Calculated properties

ordered SnTe₀.₂₅S₁.₇₅ (space group P3m1), +3% biaxial strain parallel to (0001)
functional: r2SCAN-L
effective mass of electrons: 0.50 m_e

1T-niobium ditelluride, -2.4% [112̄0] uniaxial strain, lateral dimensions fixed
functional: r2SCAN+D3(BJ)
average DOS within approximately ±0.2 eV of the Fermi level: 0.612 states/eV per atom
⟨vF⟩: 4.736 10⁵ m/s
strain energy Es: 5.406 meV per atom
σ_uniaxial (tensile > 0): -2.777 GPa

cubic perovskite SrNbO3 (space group Pm-3m), +1.6% biaxial strain in the (111) plane
functional: DFT-LDA
average DOS within approximately ±0.2 eV of the Fermi level: 0.245 states/eV per atom

SrAuS₂ (space group C2/m)
functional: r2SCAN meta-GGA
cell volume per atom: 24.9 Å3/atom

NbCu7 (space group Fm-3m)
functional: DFT-LDA
remark: doubtful: it includes the strain energy of another functional's geometry
formation energy: 0.27 eV per atom

BAl₃P₃As (space group P3m1)
functional: PBEsol+D3(BJ)
effective mass of electrons: 0.23 m_e

rutile magnesium fluoride, +1% biaxial strain parallel to (110)
functional: QSGW
theoretical band gap Eg: 13.65 eV
experimental value: unstrained MgF2 (P42/mnm): band gap = 12.2 eV

Ta₃Co₇FeAl (space group P3m1)
functional: PBEsol+SOC
magnetic moment: 0.38 Bohr magnetons per atom

Ca₂Au₄Zn₃Ga (space group P4̄m2), -4.5% uniaxial deformation along [110]
functional: vdW-DF-C09
theoretical band gap Eg: 0.00 eV

Ta₆VCrMn₈ (space group I4/mmm)
functional: DFT (PBEsol)
average DOS within approximately ±0.4 eV of the Fermi level: 0.683 states/eV per atom
G_Hill: 109.5 GPa
modulus of elasticity (Hill average): 288.1 GPa
elastic constant C11: 397.0 GPa
elastic constant C12: 230.1 GPa
elastic constant C13: 149.4 GPa

InPtSi (space group Pnma)
functional: DFT (PBEsol)
theoretical band gap Eg: 0.00 eV

KTlO (space group C2/m), -3.6% uniaxial deformation along [010]
functional: DFT-LDA
effective mass of electrons: 0.38 m_e

TlAuS2 (space group Cmcm)
functional: PET-OMat-S (machine-learned potential)
formation energy: -0.19 eV per atom

CsRbSn₂O₃ (space group R3̄m)
functional: WC
remark: doubtful: it includes the strain energy of another functional's geometry
formation energy: -1.46 eV per atom

Y₂ScAlO₆ (space group R3̄), -0.8% uniaxial deformation along [0001]
functional: PBE0
theoretical Eg^dir: 6.860 eV

W₇Co₆ (space group R3̄m), +2.4% biaxial strain parallel to (101̄0)
functional: PET-OMAD-S (machine-learned potential)
cell volume per atom: 13.2 Å3/atom

NbPdSi (space group Pnma), -1% uniaxial deformation along [100]
functional: DFT (PBEsol)
average DOS within approximately ±0.4 eV of the Fermi level: 0.577 states/eV per atom
strain energy Es: 0.934 meV per atom
σ_uniaxial (tensile > 0): -1.976 GPa

CaMnRuSi₂ (space group I4̄m2), up-up-down spin configuration
functional: r2SCAN meta-GGA
theoretical band gap Eg: 0.00 eV

ordered Zr₀.₅Ti₀.₅GeO₄ (space group I4̄)
functional: PBEsol+DMFT
theoretical band gap Eg: 3.99 eV

ordered Mg₀.₅Zn₀.₅GaAlO₄ (space group Imm2), -1% biaxial strain parallel to (001)
functional: PBE0
theoretical band gap Eg: 6.18 eV

FePd₂PtNi₄ (space group Pmmm), lattice fixed to that of FeCo₂PtNi₄
functional: HISS
theoretical band gap Eg: 0.00 eV

Ti₆Cd₂P (space group P6̄2m)
functional: DFT (PBEsol)
formation energy: -0.32 eV per atom

MgPt₂Ga (space group Fm3̄m)
functional: LAK
formation energy: -0.74 eV per atom

NaAc₂FeSe₆ (space group Fm3̄m)
functional: r2SCAN meta-GGA
average DOS within approximately ±0.2 eV of the Fermi level: 0.409 states/eV per atom
largest local magnetic moment (spin contribution): 2.963 Bohr magnetons

TaAs₂ (tantalum diarsenide) (space group C2/m), -3% uniaxial deformation along [010]
functional: r2SCAN meta-GGA
a: 9.405 Å
lattice parameter b: 3.319 Å
c lattice constant: 7.840 Å
density ρ: 10.31 g/cm³
average nearest-neighbor distance: 2.595 Å
d_min(Ta–first shell): 2.651 Å
experimental value: TaAs2 (monoclinic NbAs2-type, C2/m): a = 9.338, b = 3.385, c = 7.757 Å (single crystal, 300 K, single-crystal X-ray diffraction, on the paper's own axes); unstrained TaAs2 (NbAs2 type, C2/m): density = 10.34 g/cm³ (X-ray density, X-ray diffraction)

C₄H₅BrN₂O (space group P1̄), -2% biaxial strain parallel to (001)
functional: r2SCAN+D3(BJ)
directional harmonic mean hole mass ⟨1/mh*⟩⁻¹: 3.062 m_e
strain energy Es: 0.608 meV per atom
average in-plane normal stress (+ tensile, − compressive): -0.508 GPa

Sc₄GaC₂Pb (space group P6̄m2)
functional: r2SCAN meta-GGA
density ρ: 5.546 g/cm³
average nearest-neighbor distance: 2.495 Å
a: 3.359 Å
c lattice constant: 14.73 Å
mean distance between the lead site and the 12 closest atoms: 3.302 Å

γ′-TaCo₃
functional: r2SCAN meta-GGA
average DOS within approximately ±0.2 eV of the Fermi level: 0.717 states/eV per atom
⟨vF⟩: 2.935 10⁵ m/s

TiRh₂Al (space group Fm3̄m)
functional: DFT-LDA
formation energy: -1.02 eV per atom

Fe2Ni (space group P-3m1), -2% biaxial strain in the (11-20) plane
functional: EAM (force field)
strain energy Es: 10.75 meV per atom
average in-plane normal stress (+ tensile, − compressive): -8.177 GPa

Sc₂S₃ (scandium(III) sulfide) (space group Fddd)
functional: mBEEF
onset of the high-absorption region (α ≥ 10/μm): 2.730 eV
R(589 nm): 25.27 %
n(589 nm): 3.022
imaginary refractive index (589 nm): 0.006
n(193 nm): 1.732
imaginary refractive index (193 nm): 1.572

Ge₂H₂Cl₄ (space group P2₁/c), lattice fixed to that of Si₂H₂Cl₄
functional: HSE06+D3(BJ)
theoretical Eg^dir: 5.420 eV